DFT results

[GGA-PBEsol] TaAl, (110) film, about 12 Å thick ({100} on the underlying cubic axes): DOS near EF (about ±0.2 eV) = 0.549 states/eV per atom
[MACE-MPA-0 (machine-learned potential)] molybdenum tetraboride (Immm): VRH shear modulus G = 211.0 GPa, modulus of elasticity (Hill average) = 503.3 GPa, Voigt-Reuss-Hill Poisson ratio ν_VRH = 0.193, longitudinal sound velocity vl (polycrystalline) = 10.18 km/s, polycrystalline transverse sound velocity = 6.281 km/s, θD^el = 1005 K
[GGA-PBE] potassium sodium chloride K2NaCl3 (P-3m1), neutral v_K, cell size N_atoms = 24: total magnetization of the cell = 1 Bohr magnetons, largest local spin magnetic moment μ_spin = 0.054 Bohr magnetons
[r²SCAN] ordered Sn0.5Si0.5O2 (F222) (remark: doubtful: it includes the strain energy of another functional's geometry): E_f = -2.22 eV/atom
[LDA] CsCl-type FeV: net magnetization = 0.37 Bohr magnetons per atom [measured: saturation moment per atom 0.49 μB (CuZn type, 0 K, ordered state)]
[PET-OMAD-S (machine-learned potential)] wurtzite Si0.5Ge0.5 (P63mc): mixing energy relative to Si and Ge in the P63/mmc structure = 11.94 meV per atom
[PET-OMAD-S (machine-learned potential)] ordered Sn0.5Ge0.5 (I-4m2): V/N = 28.5 Å³ per atom
[LDA] clinopyroxene MgGeO3 (C2/c): calculated min. direct gap = 2.567 eV [measured: MgGeO3 (Pbca): optical gap 5.68 eV (polycrystal, 295 K, diffuse reflectance)]
[GGA-PBE] SnRbCsBrCl5 (Imm2): mean nearest-neighbour (NN) separation for chlorine = 2.476 Å
[MACE-MPA-0 (machine-learned potential)] ScFeO3 (R32) (remark: not the ground state): V/N = 11.4 Å³ per atom
[rev-vdW-DF2] YNi2B2C (I4/mmm), (100) surface, 3.5 Å film: DOS near EF (about ±0.2 eV) = 0.512 states/eV per atom
[MS2] tungsten disulphide (P63/mmc), 2D form, 1L nanosheet: mh* (harmonic average over directions) = 0.420 m_0
[GGA-PBE] barium strontium gold oxide BaSrAu4O8 (I-4): CBM effective mass = 2.48 m_0
[PBE0@PBE] ordered W0.5Mo0.5Te2 (C2/m), 2D form, 1L nanosheet: calculated min. direct gap = 2.257 eV
[LDA (VWN)] ordered TiSi0.75Ge0.25 (Fmmm): DOS near EF (about ±0.4 eV) = 0.645 states/eV per atom
[GGA-PBEsol] scandium aluminate (R3c): mean electronic dielectric constant ε∞ = 4.242, isotropically averaged refractive index n(λ → ∞) = 2.059, optical anisotropy Δn (ne − no) = -0.063
[GGA-PBEsol] magnesium indium antimonide Mg4InSb (R-3m), (11-20)-oriented surface, slab thickness = 9.5 Å (remark: doubtful): DOS near EF (about ±0.2 eV) = 0.135 states/eV per atom
[r²SCAN] CoSn2 (I4/mcm): calculated energy band gap = 0.00 eV
[GGA-PBEsol] Sc2GaN3 (I4/mmm): mh* (harmonic average over directions) = 0.338 m_0
[PBE+D3(BJ)] TiZrSe2Te2 (P2/m), neutral Zr_Ti, -0.8% biaxial strain in the (001) plane of the ordered structure, 24-atom supercell: DOS near EF (about ±0.4 eV) = 0.337 states/eV per atom
[PBE+D3(BJ)] 2H-NbS2 (P63/mmc), sheet, 1 layer: DOS near EF (about ±0.2 eV) = 0.858 states/eV per atom
[PBE+D3(BJ)] InSb3Te6 (R3m), I_Te (site 2 of 6), 1 out of 24 (remark: doubtful): DOS near EF (about ±0.4 eV) = 0.235 states/eV per atom
[r²SCAN] Hf3As2S3 (P-62m), (10-10)-oriented surface, slab thickness = 18.5 Å: work function Φ = 4.39 eV
[GGA-PBEsol] ordered Li2Se0.25S0.75 (Pm-3m): mean electronic dielectric constant ε∞ = 4.084, isotropically averaged refractive index n(λ → ∞) = 2.021, optical anisotropy Δn (ne − no) = 0.000